formula  symmetry  system  functional  remark  result  observed
Bi2RuFeO6  C2/m, No. 12  at 3 GPa  DFT (r2SCAN)  -  net moment 0.60 μB/atom  -
V2Se8I  I422, No. 97  -  DFT-PBE  -  density 4.780 g/cm³; mean distance to the nearest neighbour 2.485 Å; lattice constant a 9.764 Å; lattice constant c 12.54 Å; mean distance from the V site to its 8 nearest neighbours 2.571 Å  -
lanthanum disilicide (LaSi2)  I4/mmm, No. 139  -  DFT-PBE  -  theoretical band gap 0.00 eV  LaSi2 (C_c): band gap 0 eV (a metal, no gap)
zincblende aluminium phosphide  -  +2.4% uniaxial deformation along [110]  HSE06@PBE  -  theoretical band gap 2.19 eV  unstrained AlP (zincblende, F-43m): band gap 2.43 eV (300 K, indirect)
ordered GeS0.25Se0.75  Pm, No. 6  -3% biaxial (001) strain at constant perpendicular cell length  DFT (LDA)  -  energy relative to the unstrained cell 16.06 meV/atom; mean in-plane stress, positive in tension -3.991 GPa  -
MgZn2O3  Cmc21, No. 36  ε_biax = -3% in the (001) plane  DFT-PBE  -  volume 11.9 Å³/atom  -
MgSn7O8  I4mm, No. 107  under +5.4% shear between [100] and [001]  PBE+D3(BJ)  -  energy relative to the unstrained cell 2.873 meV/atom; shear stress 0.975 GPa  -
TiMo3N4  P2/m, No. 10  -  MACE-MPA-0 (machine-learned potential)  without LO-TO splitting  top optical phonon 606 cm-1  -
hafnium disilicide (HfSi2)  Fm-3m, No. 225  -  DFT (r2SCAN)  -  density of states within about 0.2 eV of the Fermi level 0.750 states/eV per atom; mean Fermi velocity 5.423 10⁵ m/s; energy relative to the Fddd structure 772.4 meV/atom  -
TiZrGe  Cmcm  -1.2% biaxial strain in the (001) plane  PET-MAD-S 1.6 (machine-learned potential)  -  volume 18.2 Å³/atom  -
beta-indium(III) iodide  -  +3% biaxial (001) strain at constant perpendicular cell length  r²SCAN+D3(BJ)  -  mean distance to the nearest neighbour 2.720 Å; shortest distance from In to its first shell of neighbours 2.671 Å; longest distance from In to its first shell of neighbours 2.869 Å  -
lanthanum lutetium oxide (LaLuO3)  P3m1, No. 156  +1.5% uniaxial deformation along [11-20]  PET-OMat-S (machine-learned potential)  without LO-TO splitting  top optical phonon 516 cm-1  -
spinel MgV2O4  Fd-3m  -  PBE+U  not the ground state  density of states within about 0.4 eV of the Fermi level 0.413 states/eV per atom; spin polarisation near the Fermi level 100 %; largest spin moment on one atom 1.892 μB  ordered moment 0.47 μB (for V, the component along c, at a low temperature, by neutron diffraction, on a single crystal)
GaYN2  P4/mmm  -  DFT-PBE  doubtful: the average over energy may be far from the value at the Fermi level itself, and can even change the other way  density of states within about 0.2 eV of the Fermi level 0.139 states/eV per atom  -
tetragonal BTO  P4mm, No. 99  ε_biax = -1% in the (100) plane  GW (G₀W₀@PBE)  -  theoretical smallest direct gap 3.757 eV  unstrained BaTiO3 (tetragonal, P4mm): smallest direct gap 3.13 eV (single crystal, 298 K, from k^2 extrapolation, optical absorption edge)
Ta3SnS6  P63/mcm, No. 193  ε_biax = -2.4% in the (11-20) plane  DFT-PBEsol  -  volume 19.8 Å³/atom  -
Mg3Au  P63/mmc, No. 194  ε_biax = -0.8% in the (0001) plane  r²SCAN+D3(BJ)  -  theoretical band gap 0.00 eV  -
W3SO12  Pmmm, No. 47  -  DFT (r2SCAN)  doubtful: it includes the strain energy of another functional's geometry  energy of formation -1.66 eV/atom  -
zinc germanium nitride (ZnGeN2)  R-3m, No. 166  -  DFT (LDA)  without LO-TO splitting  top optical phonon 644 cm-1  ZnGeN2 (Pna21): highest zone-centre phonon 785.9 cm⁻¹ (single crystal, polarized micro-Raman)
zinc metagermanate (ZnGeO3)  C2/c, No. 15  -  hybrid DFT (HSE06)  -  theoretical band gap 3.89 eV  -
ordered NiSi0.25Ge0.75  Pm, No. 6  +1% uniaxial deformation along [100]  DFT (LDA)  -  density of states within about 0.2 eV of the Fermi level 0.293 states/eV per atom  -
YNi5Sb  Pnma  -  DFT-PBE  -  net moment 0.00 μB/atom  -
AuScPb2  Fm-3m, No. 225  -  DFT (LDA)  without LO-TO splitting  top optical phonon 139 cm-1  -
CdZnNbVO7  P1, No. 1  ε_biax = -1% in the (001) plane  DFT-PBE  -  mean electron mass 1.89 m_e  -